When the (0001) facet of rhombohedral Au7Tl2 intermetallic (R-3m, rhombohedral) is calculated with r2SCAN, the work function is 4.08 eV.
We ran r2SCAN on the (12-32) facet of trigonal MnFe4Ga intermetallic (P-3m1, trigonal) and found that its work function is 4.05 eV.
When the (10-12) facet of hexagonal Ti5Sn3 intermetallic (P63/mcm, hexagonal) is calculated with r2SCAN, the work function is 4.28 eV.
When the (111) surface of Pr12Ni6Tl (Im-3) (no spin) is calculated with r2SCAN, the work function is 3.01 eV.
We ran r2SCAN on the (11-20) surface of Fe2Co3Ga (P-3m1) and found that its work function is 4.77 eV.
We ran r2SCAN on the (100) facet of cubic silver zirconium telluride (Ag3ZrTe4) (P-43m, cubic) and found that its work function is 5.09 eV.
We ran r2SCAN on the (101) facet of tetragonal dysprosium platinum silicide (DyPt2Si2) (I4/mmm, tetragonal) and found that its work function is 3.49 eV.
When the (100) surface of Ta3Sn (Pm-3n) is calculated with r2SCAN, the work function is 4.03 eV.
When the (110) facet of tetragonal Y2BC2 (I4/mmm, tetragonal) is calculated with r2SCAN, the work function is 2.53 eV.
We ran r2SCAN on the (10-11) surface of Mg2RhCu3 (R-3m) and found that its work function is 3.58 eV.
When the (001) facet of tetragonal yttrium cobalt boride (YCo2B2) (I4/mmm, tetragonal) (non-spin-polarized) is calculated with r2SCAN, the work function is 2.17 eV.
When the (101) facet of orthorhombic V6Mo5Al intermetallic (Immm, orthorhombic) is calculated with r2SCAN, the work function is 4.14 eV.
We ran r2SCAN on the (201) facet of cubic tantalum aluminum antimonide (Ta6AlSb) (Pm-3, cubic) and found that its work function is 4.21 eV.
We ran r2SCAN on the (102) facet of tetragonal strontium palladium germanide (SrPd2Ge2) (I4/mmm, tetragonal) and found that its work function is 3.33 eV.
We ran r2SCAN on the (111) surface of CoZnGa (Pmmm) and found that its work function is 4.38 eV.
When the (110) facet of orthorhombic thorium aluminum silicide (Th2Al3Si) (Pmm2, orthorhombic) is calculated with r2SCAN, the work function is 3.80 eV.
We ran r2SCAN on the (312) surface of TiW7 (P4/mmm) and found that its work function is 4.18 eV.
We ran r2SCAN on the (150) facet of orthorhombic lanthanum germanide (LaGe) (Cmcm, orthorhombic) and found that its work function is 2.78 eV.
We ran r2SCAN on the (01-18) facet of rhombohedral Mn3Pd5Sn2 intermetallic (R-3m, rhombohedral) and found that its work function is 4.08 eV.
When the (111) facet of tetragonal TiZn2Sn intermetallic (P4/mmm, tetragonal) is calculated with r2SCAN, the work function is 4.42 eV.
When the (110) surface of Al (Fm-3m) is calculated with r2SCAN, the work function is 4.02 eV. Experimentally, it has a work function of 4.3 eV (fcc, (110) face, ultraviolet photoemission).
When the (112) surface of NbCuSi (P4/nmm) is calculated with r2SCAN, the work function is 4.47 eV.
When the (201) surface of Mn2Pd5Zn (Pbam) is calculated with r2SCAN, the work function is 4.59 eV.
We ran r2SCAN on the (012) facet of monoclinic tantalum beryllium silicide (Ta2BeSi) (P21/m, monoclinic) and found that its work function is 4.61 eV.